DFT results

[DFT-PBEsol] Cs2 Hf1 O3 (#14): minimum optical phonon frequency ω_min at the Γ point (imaginary modes negative) = 16.01 cm-1
[PET-MAD-S 1.6 (machine-learned potential)] Bi2 I1 In1 S4 (#12), (001) in-plane biaxial strain of -1.5%: V/N = 26.8 Å³ per atom
[DFT (LDA)] Co1 I3 (#12), uniaxial strain ε = -0.8% along [010]: V/N = 27.2 Å³ per atom
[SCAN+rVV10] Cd1 Ga1 Gd1 (#194), lattice parameters set to GdZnGa values: magnetization M = 2.50 μB per atom
[DFT-HSE06] Ag1 Ba2 Co1 N2 (#47): V/N = 20.8 Å³ per atom
[r2SCANh] Br6 Os1 Tl1 (#166): magnetization M = 0.00 μB per atom
[BEEF-vdW] As1 C2 Nb4 Zn1 (#187): formation enthalpy = -0.53 eV/atom
[DFT-HSE06] defect pyrochlore PbSnO₃, at 4 GPa: calculated VBM–CBM gap = 0.00 eV [experimental value: PbSnO3 (Fd-3m) at ambient pressure: band gap 2.8 eV (powder, UV-vis diffuse reflectance)]